DFT results

| Compound | Space group | Case | expt. | Theory | Remark | Result |
|---|---|---|---|---|---|---|
| In₆N₅P | #156 | neutral Vac_{N} center (site 3 of 5), 36-atom simulation cell, with respect to the elemental phases | - | DFT (LDA) | doubtful: it includes the strain energy of another functional's geometry | formation energy 1.69 eV |
| MgZnAl₄O₈ | #216 | N_{O} center (next to 3 Al and 1 Mg), dopant: N, 3.12% | - | DFT-PBEsol | - | calculated widest band gap in the vicinity of the Fermi level 3.447 eV; calculated E_LUMO − E_HOMO 0.469 eV |
| W₂Mo(100) surface | #65 | 9.0 Å thick film | - | DFT-PBE | - | workfunction 4.74 eV |
| Cd₄ZnTe₅ | #160 | - | Cd0.8Zn0.2Te (alloy, F-43m): optical gap = 1.57 eV (300 K, transmission cut-on energy, optical transmission) | optB88-vdW | - | calculated band gap Eg 0.64 eV |
| Sb₂Se₂Te | - | neutral Vac_{Se} center in a sheet, calculated in a cell of 35 atoms | - | DFT-PBEsol | - | thickness between the outermost atoms 7.075 Å; mean radial displacement of the defect's first coordination shell (positive outward) -0.087 Å; greatest distance moved by any host atom 0.096 Å |
| Mg2CdZnO4 | Pmm2 | neutral Zn vacancy, 32-atom cell | - | BLYP | doubtful: the moment doesn't fit the electron count, so bands are partly filled on this k-mesh | calculated widest band gap in the vicinity of the Fermi level 2.031 eV; calculated E_LUMO − E_HOMO 0.000 eV |
| Fe₂PBr | #99 | - | - | PBE+D3(BJ) | without LO-TO splitting | ω_max(Γ) 360 cm⁻¹ |
| WMoSi₄(100) surface | #12 | 7.8 Å thick film | - | DFT-PBE | - | workfunction 4.51 eV |
| orthorhombic GeSe | - | freestanding sheet, 2 monolayers | GeSe (Pnma): smallest direct gap = 1.52 eV (nanostructure, 4 layers, diffuse reflectance) | HSE06@PBE | - | calculated lowest direct bandgap 1.427 eV |
| AlBN₂ | #160 | Si_{N} center (site 4 of 4), sublattice concentration 1/16 | - | DFT-PBE | - | cell length a 2.908 Å; c-axis lattice parameter 28.77 Å; average distance from the dopant site to its 4 nearest neighbors 2.044 Å; relative variation of the volume per atom 5.813 % |
| TaSnS₃Se | #6 | Ga_{Sn} center, sublattice concentration 1/4 | - | r2SCAN+D3(BJ) | - | cell length a 5.929 Å; unit-cell parameter b 3.539 Å; c-axis lattice parameter 6.470 Å; average distance from the dopant site to its 6 nearest neighbors 2.557 Å; relative variation of the volume per atom -1.788 % |
| In₂AsSb | #115 | - | - | DFT-PBEsol | - | volume per atom 31.1 Å^3/atom |
| fluorite-type Al₂Cu(110) surface | #225 | 12.3 Å thick film | - | DFT-PBE | - | workfunction 4.44 eV |
| Li4Cl3Br | C2/m | under +3% of biaxial strain in the (001) plane ({311} on the underlying cubic axes) | - | DFT-PBEsol | - | calculated widest band gap in the vicinity of the Fermi level 5.306 eV; calculated E_LUMO − E_HOMO 5.306 eV |
| zinc-blende AlP | - | Pb_{Al} center, sublattice concentration 1/16 | - | DFT (r2SCAN) | doubtful | total spin magnetic moment of the cell 0.972 μ_B |
| NiSi₂(100) surface | #140 | 11.0 Å thick film | - | DFT-PBEsol | - | γ_surf 1.43 J/m2 |